[PBEsol] laffittite (HgAgAsS3): volume = 21.5 Å³/atom [measured: volume = 21.86 Å³/atom (diffraction)]
[PET-OMat-S (machine-learned potential)] Al3Co (space group Pm-3m): volume = 13.6 Å³/atom
[r2SCAN] Ga2Al2SbAs3 (space group Cmm2): volume = 24.4 Å³/atom
[SevenNet-l3i5 (machine-learned potential)] Mn8Ru4Si3Ge (space group P-43m): volume = 12.3 Å³/atom
[r2SCAN+rVV10] boron nitride (space group P-6m2): volume = 8.8 Å³/atom [measured: BN (F-43m): volume = 5.91 Å³/atom (diffraction)]
[MACE-MPA-0+D3(BJ) (machine-learned potential)] zinc-blende cadmium monosulfide: volume = 25.3 Å³/atom [measured: volume = 24.81 Å³/atom (diffraction)]
[PBEsol] PNbO4 (space group Cmmm): volume = 9.4 Å³/atom
[PET-OMAD-S (machine-learned potential)] KBiS2 (space group R-3m): volume = 26.6 Å³/atom [measured: volume = 27.18 Å³/atom (293 K, diffraction)]
[MACE-MPA-0 (machine-learned potential)] Sc-Hf compound ScHf3 (space group P63/mmc): volume = 22.5 Å³/atom
[PBEsol] scandium copper indium oxide (ScCu3In2O6) (space group C2/m): volume = 13.4 Å³/atom
[MACE-MPA-0 (machine-learned potential)] B2 ZnAu (space group Pm-3m): volume = 16.2 Å³/atom [measured: volume = 15.48 Å³/atom (diffraction)]
[PBE] CoPtOSe (space group R3m): volume = 14.2 Å³/atom
[EAM (force field)] Fe-Ni compound FeNi (space group Pm-3m): volume = 10.8 Å³/atom [measured: FeNi (P4/mmm): volume = 11.49 Å³/atom (diffraction)]
[PBE] ordered InP0.5Sb0.5 (space group R3m): volume = 31.0 Å³/atom
[PBE] 3C-SiC (space group F-43m): volume = 10.5 Å³/atom [measured: volume = 10.35 Å³/atom (diffraction)]
[r2SCAN+D3(BJ)] strontium zirconium titanium oxide (Sr2ZrTiO6) (space group I4/m): volume = 12.8 Å³/atom
[PBE+D3(BJ)] BiSbTe3 (space group Cm): volume = 32.6 Å³/atom
[MACE-MPA-0 (machine-learned potential)] silver rhenium technetium oxide (Ag2ReTcO8) (space group I-4): volume = 15.3 Å³/atom
[vdW-DF-cx] TeSe5 (space group C2) (remark: doubtful: it relaxed to a cell whose proportions differ from the given one's by over 8%): volume = 26.6 Å³/atom
[PET-OMat-S+D3(BJ) (machine-learned potential)] BiAsS2I2 (space group Pmc21): volume = 28.5 Å³/atom
[PBE] vanadium titanium oxide (VTiO4) (space group Cmmm): volume = 10.4 Å³/atom
[r2SCAN] MoCaSrBaO6 (space group F-43m): volume = 14.5 Å³/atom
[PET-MAD-S 1.6 (machine-learned potential)] sodium silver antimonide (Na2AgSb) (space group Cmcm): volume = 26.1 Å³/atom [measured: volume = 26.50 Å³/atom (diffraction)]
[MACE-MPA-0 (machine-learned potential)] ScLaY2Si4O14 (space group C2): volume = 13.4 Å³/atom